Simulation summary

Q: What does r2SCAN+rVV10 give for monoclinic In<sub>2</sub>MgN<sub>4</sub>Sn (#7)?
A: The volume is 14.6 A^3/atom.

Task: estimate the DFT-r2SCAN result for Ti2OsIr2Ge2 (F-43m).
Answer: total magnetic moment per atom 0.00 μB per atom

Q: What does HSE06+D3 give for AlTe (P-6m2)?
A: The volume is 29.4 A^3/atom.

Task: estimate the HSE06 with spin-orbit coupling where it matters, averaged at 300 K, over all directions result for orthorhombic BeCdSe<sub>2</sub> (#33).
Answer: average effective mass of holes with the HSE06 hybrid functional 0.71 m_e

Task: estimate the DFT-r2SCAN result for tetragonal Ga<sub>2</sub>N<sub>4</sub>SnZn (#82).
Answer: volume 12.4 A^3/atom

Q: What does DFT-r2SCAN give for hexagonal Hf<sub>2</sub>HgN<sub>2</sub>Y (#194)?
A: The bulk elastic modulus is 163 GPa.

Task: estimate the r2SCAN+rVV10 result for tetragonal CaN<sub>7</sub>OThY<sub>6</sub> (#123).
Answer: calculated E<sub>gap</sub> 0.00 eV

Task: estimate the DFT-r2SCAN result for the (01-12) surface of Ba2Pd3Ag8Cd6 (R-3m).
Answer: electron work function 3.69 eV

Task: estimate the r2SCAN+rVV10 result for ZnInAlSnN4 (Pc).
Answer: formation energy per atom -0.53 eV atom⁻¹

Task: estimate the DFT-HSE06 result for rhombohedral B<sub>8</sub>Hf<sub>3</sub>O<sub>24</sub>SiSr<sub>4</sub> (#148).
Answer: calculated E<sub>gap</sub> 6.86 eV

Task: estimate the band alignment (HSE06, as a correction to r2SCAN+rVV10) result for tetragonal AuCs<sub>4</sub>I<sub>3</sub>(110) surface (#123) (against: Si).
Answer: HSE06 conduction-band discontinuity E<sub>c</sub> − E<sub>c</sub>(Si) 2.74 eV, VBO relative to Si (HSE06, positive for a VBM below that of Si) -0.61 eV and HSE06 limiting injection barrier from Si -0.61 eV

Task: estimate the DFT-r2SCAN result for monoclinic SiSr (#14).
Answer: volume 27.5 A^3/atom
As measured, SiSr (Cmcm) has a volume of 27.64 Å³/atom (diffraction).

Task: estimate the r2SCAN+rVV10 result for orthorhombic ordered Hf<sub>0.25</sub>Ti<sub>0.75</sub>O<sub>2</sub>(111) surface (#21).
Answer: surface energy σ 0.99 J/m2

Q: What does DFT-HSE06 give for spinel N<sub>4</sub>Si<sub>3</sub>?
A: The calculated E<sub>gap</sub> is 4.79 eV.
Experiment gives it a band gap of 5.05 eV (γ, spinel).

Q: What does DFT-HSE06 give for ilmenite NaSbO3 (R-3)?
A: The calculated E<sub>gap</sub> is 4.76 eV.
As measured, NaSbO3 (R-3) has a band gap of 3.6 eV (ilmenite).

Task: estimate the DFT-PBEsol result for the (0001) surface of Ti3Sn2B4 (P-3m1).
Answer: surface energy σ 0.57 J/m2

Task: estimate the r2SCAN+rVV10 result for orthorhombic Cu<sub>9</sub>Ga<sub>2</sub>IrPt<sub>4</sub> (#65).
Answer: formation energy per atom -0.21 eV atom⁻¹

Q: What does HSE06+D3 give for monoclinic PbS<sub>2</sub>Sn (#14)?
A: The formation energy per atom is -0.56 eV atom⁻¹.

Q: What does DFT-HSE06 give for CuZr2(AsO4)3 (R-3c)?
A: The calculated E<sub>g</sub> (direct) is 3.42 eV.

Q: What does DFT-r2SCAN give for rhombohedral ordered SrTe<sub>0.5</sub>Se<sub>0.5</sub>(10-14) surface (#166)?
A: The ionisation energy is 4.57 eV.

Task: estimate the DFT-r2SCAN result for rhombohedral Al<sub>8</sub>As<sub>7</sub>BiS<sub>8</sub>Zn<sub>8</sub> (#160).
Answer: ε<sub>elec</sub> from r2SCAN 7.03

Task: estimate the DFT-r2SCAN result for trigonal CSc<sub>3</sub>Se<sub>2</sub> (#164).
Answer: volume 17.6 A^3/atom

Task: estimate the r2SCAN+U result for orthorhombic MgO<sub>4</sub>W (#63).
Answer: volume 13.2 A^3/atom
Measurements on MgO4W (P2/c) find a volume of 11.00 Å³/atom (diffraction).

Q: What does r2SCAN+rVV10 give for triclinic C<sub>2</sub>I<sub>2</sub>O<sub>2</sub>Ru (#2)?
A: The G-modulus is 6.5 GPa and the tensile modulus is 16.6 GPa.